Computed values

Compound & Symmetry & System & Method & Remark & Result & expt. \\
\hline
HfSiO4 & I41/amd & - & DFT (r2SCAN) & - & shear modulus G 114 GPa; Young's modulus 296 GPa & Young's modulus 297 GPa (powder, nanoindentation) \\
Cs₂CaF₄ & I4/mmm & - & hybrid DFT (HSE06) & - & computed smallest direct gap 8.47 eV & - \\
NaNi₁₇CuIn₃₆Sn₅ & P1 & - & DFT (r2SCAN) & - & cell volume per atom 19 Å³/atom & - \\
Cs₄BaCaH₈ & P4/nmm & - & DD-r2SCANH with spin-orbit coupling & - & bandgap difference (lowest direct − fundamental, DD-r2SCANH) 0.91 eV & - \\
RbNi₁₂CuZn₉Sb₂ & P4/nmm & - & DFT (r2SCAN) & - & cell volume per atom 14 Å³/atom & - \\
Nb₃SbSe₆ & P6₃22 & - & r2SCAN+rVV10 & - & enthalpy of formation -0.9 eV/atom & - \\
Ti9In4C6 & P63/mmc & - & DFT (r2SCAN) & - & enthalpy of formation -0.8 eV/atom & - \\
PdZr₂N₃ & P2₁/m & - & DFT (r2SCAN) & - & density 6.73 g/cm³; cohesive energy (E_coh) 6.25 eV/atom; N(EF) 0.12 per eV per atom & - \\
Rh3Pt3Sn2Bi4 & C2/m & - & r2SCAN+rVV10 & - & density 13.05 g/cm³; decomposition energy (negative if stable) 14 meV/atom; cohesive energy (E_coh) 4.75 eV/atom; N(EF) 0.45 per eV per atom & - \\
Sc₄SiS₂ & Cmcm & neutral sulfur vacancy defect, S-rich & DFT (r2SCAN) & - & defect formation enthalpy ΔHf 4.7 eV & - \\
Fe₃Al₂Si₄ & Cmcm & - & DFT (r2SCAN) & - & shear modulus G 125 GPa; Young's modulus 308 GPa & - \\
ScVO4 & C2/m & (110) surface, on: cation & DFT (r2SCAN) & - & Ead of H₂O on a metal(loid) cation -0.81 eV; Ead of NH₃ on a metal(loid) cation -0.94 eV; cation-site adsorption energy of H₂O relative to that of NH₃ 0.13 eV & - \\
MnCoPtSn & P4/nmm & - & DFT (r2SCAN) & - & magnetization M 1.4 μB per atom & - \\
Ru₂GaP & P2₁ & (100) slab & r2SCAN+rVV10 & - & work function φ 4.6 eV & - \\
Li₆TaSb₁₇O₄₈ & C2 & - & hybrid DFT (HSE06) & - & computed E_gap with SO coupling 2.53 eV; density 6.34 g/cm³; decomposition energy (negative if stable) 38 meV/atom & - \\
Sr₃(BO₃)₂ & R-3c & - & a hybrid's calculation of manganese's light (HSE06 ΔSCF on r2SCAN+U's structure, scaled to measurement) & - & Eem(Mn²⁺) 2.3 eV & - \\
NaLuPt6Ag2B2 & R3m & - & DFT (r2SCAN) & - & magnetization M 0.0 μB per atom & - \\
Zn₄PoTe₂Se & I-4 & - & HSE06+D3 & - & cell volume per atom 27 Å³/atom & - \\
Sc₆Ti₂₁C₂₆ & R-3m & - & DFT (r2SCAN) & - & enthalpy of formation -0.8 eV/atom & - \\
BiScO₄ & P2/c & (11-1) slab & the study of adsorption in HSE06 (starting from r2SCAN's structures) & - & HSE06 ΔE_ads(H) -2.81 eV & - \\
Ba2ThO4 & Pbam & (010) surface & DFT (r2SCAN) & - & adsorption energy of intact H₂ (r²SCAN) -0.12 eV & - \\
Mn₄Pd & I4/m & - & DFT (r2SCAN) & - & magnetization M 0.0 μB per atom & - \\
ScAuGe & F-43m & (100) slab & DFT (r2SCAN) & may be polar & γ_surf 1.6 J/m^2 & - \\
SrPdSi & P2₁3 & - & DFT (r2SCAN) & - & magnetization M 0.0 μB per atom & - \\